At the PBE+U level, CsMnFeF6 in Imma shows a lattice parameter along the a axis of 7.612 angstrom, a unit-cell parameter b of 7.626 angstrom and a unit-cell parameter c of 10.76 angstrom. According to r2SCAN meta-GGA, Y2SiGeO7 in Cm (-1% uniaxial strain along [010]) (remark: doubtful) has a harmonic average of the effective mass of holes over crystal directions of 2.703 mₑ. According to DFT-LDA, Sn2SSe in #123 (remark: without LO-TO splitting) has a highest Γ-point phonon frequency of 97 cm-1. According to DFT (PBEsol), ScInGa2O6 in P-3m1 has a harmonic average of the effective mass of holes over crystal directions of 2.193 mₑ. According to r2SCAN meta-GGA, Bi4O4TeSe in #65 has an E_f of -1.02 eV/atom. According to DFT (PBEsol), zinc tin trioxide in #155 has a harmonic average of the effective mass of holes over crystal directions of 1.601 mₑ. According to DFT (PBE), NiCo2Pt in #156 has a net magnetic moment μ of 1.10 μB per atom. According to DFT-LDA, In2GaSb2As in Imm2 has a bulk modulus B of 53 GPa. At the SCAN level, Rh2O3(II)-type diindium trioxide shows a calculated band gap of 1.44 eV. In experiments on In2O3 (cubic bixbyite, Ia-3), the band gap is 2.9 eV. At the r2SCAN+rVV10 level, zinc-blende ZnS in #216 shows an E_f of -1.02 eV/atom. When it is measured, the formation enthalpy is -206.9 kJ/mol, or -1.072 eV/atom (sphalerite, 298 K). At the DFT-LDA level, BeCdSeTe in R3m shows a D(E) averaged from about 0.2 eV below to about 0.2 eV above E_F of 0.293 states/eV per atom and a mean Fermi velocity ⟨v_F⟩ of 5.596 10⁵ m/s. At the SevenNet-l3i5 (machine-learned potential) level, InAl4P5 in R3m shows an E_f of -0.54 eV/atom. According to DFT (PBEsol), Sn3GeSi2N8 in #44 ((010)-plane biaxial strain: -0.8%) has a calculated lowest direct bandgap of 0.839 eV. According to DFT-LDA, CdCl2-type NiCl2 in R-3m (-3% biaxial strain in the (0001) plane, other dimensions held) has a net magnetic moment μ of 0.67 μB per atom. According to DFT (PBE), Sn4Ni3 in #12 has a D(E) averaged from about 0.2 eV below to about 0.2 eV above E_F of 0.460 states/eV per atom. According to PBE+U, SrCuFeF6 in P-31c has a net magnetic moment μ of 0.56 μB per atom. According to PBE+D3(BJ), 2H-SiC in P63mc has a ΔE (vs. P3m1 phase) of 4.06 meV per atom. According to DFT (PBEsol), indium orthovanadate in #65 has an atomic volume of 11.2 Å3/atom. When InVO4 (Cmcm) is measured, the volume is 13.53 Å³/atom (diffraction). At the HSEsol level, a sheet of SnGe5Te3Se3 (remark: doubtful) shows an EA of 3.52 eV. According to PBE0@PBE, Cd3S2Se in #156 (+1.5% biaxial strain in (0001), no Poisson relaxation) has a calculated lowest direct bandgap of 2.154 eV. According to r2SCAN meta-GGA, sodium aluminum hexafluoride in #225 has an electron effective mass of 0.58 mₑ. At the DFT-LDA level, GaB3As4 in #160 shows a crystal density of 5.438 g/cm³, an average nearest-neighbour interatomic distance of 2.095 angstrom, a lattice parameter along the a axis of 3.490 angstrom, a unit-cell parameter c of 34.89 angstrom and an avg. NN distance at the B site (4 neighbors) of 2.104 angstrom. At the DFT (PBEsol) level, ZnCd2SSe2 in #8 ((100)-plane biaxial strain: -2%) shows an atomic volume of 24.6 Å3/atom. At the DFT (PBE) level, ZrBaSb6 in #12 ((001)-plane biaxial strain: -2.4%) shows a D(E) averaged from about 0.2 eV below to about 0.2 eV above E_F of 0.346 states/eV per atom, an E_strained − E_unstrained of 5.735 meV per atom and an average of the two in-plane principal stresses (tension taken as positive) of -1.133 GPa. According to DFT (PBEsol), YLuO3 in P3m1 has an atomic volume of 12.9 Å3/atom. At the HSE06 hybrid DFT level, zinc-blende SiGe shows a calculated lowest direct bandgap of 2.193 eV. According to SevenNet-l3i5 (machine-learned potential), cubic YOF in F-43m has a ΔE (vs. P4/nmm phase) of 64.58 meV per atom. According to r2SCAN meta-GGA, TaNbO5 in I4mm has a lattice parameter along the a axis of 5.249 angstrom, a unit-cell parameter c of 9.583 angstrom, a crystal density of 4.450 g/cm³ and an average nearest-neighbour interatomic distance of 1.905 angstrom. According to rigid-ion Morse (force field), clinopyroxene magnesium metagermanate (+3% uniaxial deformation along [001]) has an atomic volume of 12.4 Å3/atom. In the lab, unstrained MgGeO3 (C2/c) shows a volume of 10.88 Å³/atom (293 K, diffraction). According to DFT (PBEsol), Ir2SrPbO6 in #187 has an atomic volume of 13.4 Å3/atom. According to r2SCAN meta-GGA, TiSiC2 in #186 has a calculated band gap of 1.45 eV. According to rev-vdW-DF2, Re4STe7 in P3m1 has an E_f of 0.17 eV/atom.